DFT results

When 4H(a)-TaSe2 is calculated with DFT (LDA), the calculated band gap is 0.00 eV. As measured, TaSe2 (P63/mmc) has a band gap of 0 eV (a metal, no gap). We ran hybrid DFT (HSE06) on Ga on the Zn site (next to 3 Se and 1 Te) in ordered ZnSe0.8Te0.2 (space group Cm) (1-in-15 replacement) and found that its calculated widest gap near the Fermi level is 1.482 eV and its calculated gap between filled and empty levels is 0.000 eV. When a (010)-oriented NaNiO2 surface (space group Pmmn) (6.8-Å-thick slab) is calculated with PBEsol+DMFT, the largest lasting moment of a d shell in the paramagnet is 1.023 μB and the largest instantaneous moment of a d shell is 1.343 μB. We ran v2-sregTM on ScTiAl6 (space group P4/mmm) and found that its density of states within about 0.4 eV of the Fermi level is 0.434 states/eV per atom. When the (110) surface of Y5CuIn4 (space group P4/mmm) (4.9 Å film) is calculated with DFT (r2SCAN), the work function is 3.18 eV. We ran r²SCAN+rVV10 on a (10-10)-oriented La3CoAl3Si2 surface (space group P-62m) (6.1-Å-thick slab) and found that its surface energy is 1.27 J/m². We ran hybrid DFT (HSE06) on the (001) surface of Sn3AsTe2 (space group C2/m) (13.1 Å film) and found that its calculated band gap is 0.00 eV. When SrTaNO2 (space group I4cm) is calculated with DFT (r2SCAN), the volume is 13.2 Å³ per atom. We ran DFT (LDA) on KI (space group Fm-3m) and found that its volume is 39.6 Å³ per atom. In the lab, KI (Fm-3m) shows a volume of 43.78 Å³/atom (diffraction). When K2B4BiPO12 (space group P-1) is calculated with HLE17, the calculated band gap is 2.20 eV. When CrIr3 (space group Pm-3m) is calculated with WC, the density of states within about 0.4 eV of the Fermi level is 0.777 states/eV per atom, the spin polarisation near the Fermi level is 36.96 % and the largest spin moment on one atom is 1.641 μB. When the (010) surface of La3FeC3 (space group Cmcm) (10.6 Å film) is calculated with HSE03 (remark: doubtful: it includes the strain energy of another functional's geometry), the surface energy is 0.77 J/m². When a neutral Sb antisite on the In site (site 1 of 3) in In3Au4Sb3Bi2 (space group Cm) (vs. pure elements, 36 atoms/cell) is calculated with TM (remark: doubtful: it includes the strain energy of another functional's geometry), the formation energy is 0.59 eV. We ran PET-OMat-S (machine-learned potential) on SrAsH (space group P21/m) and found that its shear modulus (Hill average) is 18.90 GPa, its Young's modulus (Hill average) is 47.52 GPa, its Poisson's ratio (Hill average) is 0.257, its longitudinal speed of sound in a polycrystal is 3.796 km/s, its transverse speed of sound in a polycrystal is 2.171 km/s and its elastic Debye temperature is 254.1 K. When RbScTe2 (space group R-3m) is calculated with PET-OMat-S (machine-learned potential), the bulk modulus is 29 GPa. We ran PET-OMat-S (machine-learned potential) on Sb on the S site in zincblende HgS (1-in-16 replacement) and found that its substitution energy is 1.19 eV.